Calculated properties

Task: estimate the DFT (r2SCAN) result for NbBeB [I41md].
Answer: formation energy per atom -0.72 eV per atom

Q: What does DFT (r2SCAN) give for LuHfAsSe [R3m]?
A: The magnetic moment per atom is 0.00 Bohr magnetons per atom.

Q: What does hybrid DFT (HSE06) give for monoclinic cupric fluoride [P21/c]?
A: The calculated minimum direct energy gap is 4.90 eV and the ρ_calc is 4.75 g/cm³.
In the lab, it shows a density of 4.85 g/cm³.

Q: What does hybrid DFT (HSE06) give for zincblende aluminum nitride?
A: The calculated minimum direct energy gap is 5.55 eV.
When AlN (F-43m) is measured, the smallest direct gap is 5.93 eV (film, spectroscopic ellipsometry).

Q: What does r2SCAN+rVV10 give for RbCuTe4 [P212121]?
A: The energy released on O2 uptake is 3.73 eV per molecule and the O2 uptake by weight in the first reaction step is 6.1 %.

Q: What does r2SCAN+D4 give for SiH3Br (silyl bromide) [Cmc21]?
A: The atomic volume is 17.6 Å3/atom.

Q: What does DFT (r2SCAN) give for Co5Be4As [R-3m]?
A: The magnetic moment per atom is 0.00 Bohr magnetons per atom.

Task: estimate the r2SCAN+rVV10 result for Pb2FeOsO6 [R3].
Answer: atomic volume 12.3 Å3/atom

Q: What does r2SCAN+rVV10 give for AgSn2IrS6 [C2/m]?
A: The formation energy per atom is -0.51 eV per atom.

Task: estimate the a learned potential, on a structure that the potential relaxed and DFT didn't result for AgCuS2 [I-42d].
Answer: V_MLIP (MLIP-relaxed geometry, not DFT-relaxed) 19.39 Å3/atom, energy of formation ΔEf from a machine-learned interatomic potential at the geometry optimized with that potential rather than DFT 0.060 eV per atom and ML-potential decomposition energy (negative if stable, structure relaxed by the potential and not by DFT) 215 meV atom⁻¹

Task: estimate the r2SCAN+rVV10 result for CrCl [C2/m].
Answer: magnetic moment per atom 0.00 Bohr magnetons per atom

Task: estimate the DFT-PBE result for LiGd2VO6 [P21/c].
Answer: formation energy per atom -2.90 eV per atom